{"compound": "Ag2FeInO4", "space_group": "C2/m", "method": "HISS", "largest on-site spin moment [μ_B]": 4.267}
{"compound": "LiYNiSi", "space_group": "F-43m", "system": "at the lattice parameters of LiYPdSi", "method": "AM05", "largest on-site spin moment [μ_B]": 0.000}
{"compound": "Rb2MnI4", "space_group": "I4/mmm", "method": "LDA", "largest on-site spin moment [μ_B]": 4.646}
{"compound": "Mn2Ge3S2Se3", "space_group": "R3m", "system": "under 0.5 GPa", "method": "r2SCAN", "largest on-site spin moment [μ_B]": 4.548}
{"compound": "defect chalcopyrite manganese gallium selenide", "method": "PBEsol+SOC", "largest on-site spin moment [μ_B]": 4.156, "largest single-atom μ_orb (magnitude) [μ_B]": 0.016, "experiment": "ordered moment = 4.8 μB (for Mn, neutron powder diffraction at 4.2 and 3 K)"}
{"compound": "Na3MnH6", "space_group": "R-3", "system": "-3.6% (11-20) biaxial strain, out-of-plane dimension fixed", "method": "HSE06", "largest on-site spin moment [μ_B]": 1.705, "elastic strain energy [meV per atom]": 7.903, "mean in-plane normal stress in the tension-positive convention [GPa]": -3.365}
{"compound": "nickel oxide", "space_group": "R-3m", "method": "HSE06", "largest on-site spin moment [μ_B]": 1.700, "experiment": "ordered moment = 2 μB (rhombohedral, for Ni, neutron diffraction)"}
{"compound": "BaOsAsO6", "space_group": "P312", "method": "HSE06", "remark": "not the ground state", "largest on-site spin moment [μ_B]": 1.643}
{"compound": "Cu2CrScO4", "space_group": "C2/m", "method": "AM05+U", "largest on-site spin moment [μ_B]": 3.037}
{"compound": "MoN2F4", "space_group": "P-1", "system": "ε_[100] = -1.6%, uniaxial", "method": "r2SCAN+rVV10", "largest on-site spin moment [μ_B]": 1.198, "elastic strain energy [meV per atom]": 1.599, "uniaxial stress (tension positive) [GPa]": -2.034}
{"compound": "iron(III) niobate", "space_group": "Pnc2", "method": "TPSS", "remark": "not the ground state", "largest on-site spin moment [μ_B]": 4.032}
{"compound": "CaMnS2O8", "space_group": "C2/m", "method": "LAK", "largest on-site spin moment [μ_B]": 4.600}
{"compound": "Fe2RhAu", "space_group": "C2/m", "method": "HSE06", "remark": "doubtful: the run may have ended in a false, metastable or unconverged electronic or spin state", "largest on-site spin moment [μ_B]": 3.498}
{"compound": "MgVO3", "space_group": "Cmcm", "method": "PBEsol", "largest on-site spin moment [μ_B]": 0.754}
{"compound": "Rb2LiMoF6", "space_group": "Fm-3m", "system": "at the lattice parameters of K2LiMoF6", "method": "HISS", "largest on-site spin moment [μ_B]": 1.996}
{"compound": "PdRuF6", "space_group": "R-3", "system": "+1% biaxial strain in the (0001) plane, other dimensions held", "method": "HSE06", "largest on-site spin moment [μ_B]": 1.722}
{"compound": "Mn2GeTe4", "space_group": "I-42m", "method": "LDA", "largest on-site spin moment [μ_B]": 4.253}
{"compound": "LaMnSbO6", "space_group": "P312", "method": "LDA", "largest on-site spin moment [μ_B]": 2.834}
{"compound": "K2NiF4-type rubidium tetrafluoromanganate(II)", "method": "LDA", "remark": "not the ground state", "largest on-site spin moment [μ_B]": 4.449}
{"compound": "Cs2NiPdCoS4", "space_group": "C2/m", "method": "r2SCAN0", "largest on-site spin moment [μ_B]": 1.168, "E_mix (ref. Cs2Pd2CoS4 and Cs2Ni2CoS4, both Fmmm) [meV per atom]": -14.93}
{"compound": "FeAuF6", "space_group": "R-3", "method": "TASK", "largest on-site spin moment [μ_B]": 4.236}
{"compound": "LiLu2RuO6", "space_group": "P2_1/c", "method": "HISS", "remark": "doubtful: differences from other cells or methods may come from unequal k-meshes, smearings or other settings", "largest on-site spin moment [μ_B]": 1.945}
{"compound": "V2SnPtS8", "space_group": "P3m1", "method": "r2SCAN", "largest on-site spin moment [μ_B]": 1.317}
{"compound": "VS2", "space_group": "R3m", "system": "-2.4% uniaxial strain along [1-100]", "method": "HISS", "largest on-site spin moment [μ_B]": 1.109}
{"compound": "FeGeF6", "space_group": "R-3", "method": "MS-PBEl", "largest on-site spin moment [μ_B]": 3.736}
{"compound": "LaNiO4", "space_group": "P-1", "system": "ε_[001] = +2%, uniaxial", "method": "HSE06", "largest on-site spin moment [μ_B]": 0.902, "elastic strain energy [meV per atom]": 2.035, "uniaxial stress (tension positive) [GPa]": 2.681}
{"compound": "Ba2V2Se2OF2", "space_group": "I4/mmm", "system": "ε_[100] = -1.5%, uniaxial", "method": "r2SCAN", "remark": "not the ground state", "largest on-site spin moment [μ_B]": 2.358, "elastic strain energy [meV per atom]": 1.748, "uniaxial stress (tension positive) [GPa]": -1.929}
{"compound": "ErNbAl4", "space_group": "F-43m", "method": "B3PW91", "largest on-site spin moment [μ_B]": 2.885}
{"compound": "LiRuF6", "space_group": "P312", "system": "+3% (11-20) biaxial strain, out-of-plane dimension fixed", "method": "r2SCAN+D3(BJ)", "largest on-site spin moment [μ_B]": 1.835, "elastic strain energy [meV per atom]": 5.229, "mean in-plane normal stress in the tension-positive convention [GPa]": 2.204}
{"compound": "CdNiC2O6", "space_group": "R-3", "system": "+2% (0001) biaxial strain, out-of-plane dimension fixed", "method": "LDA", "largest on-site spin moment [μ_B]": 1.565}
{"compound": "CoGa2Se4", "space_group": "I-42m", "method": "TASK", "largest on-site spin moment [μ_B]": 2.493}
{"compound": "dicesium hexachloroplutonate", "space_group": "P-3m1", "system": "+0.8% isotropic strain within the (11-20) plane", "method": "PBE0", "largest on-site spin moment [μ_B]": 4.239}